First-principles data

δ-AuSn (P63/mmc) by optB88-vdW -> mean atomic volume 24.7 Å^3/atom [measured: volume 22.35 Å³/atom (diffraction)]
Cu3Au2 (R-3m) by SevenNet-l3i5 (machine-learned potential) -> G_VRH 27.62 GPa, Young's modulus (Voigt–Reuss–Hill average) 77.64 GPa, elastic constant C11 173.4 GPa, elastic constant C12 122.3 GPa, elastic constant C13 108.0 GPa, elastic constant C33 210.1 GPa
MgCdCu4O6 (Pmm2) by SevenNet-0 (machine-learned potential) -> mean atomic volume 11.4 Å^3/atom
K3BP2 (C2/c) by WC -> calculated minimum vertical band gap 1.890 eV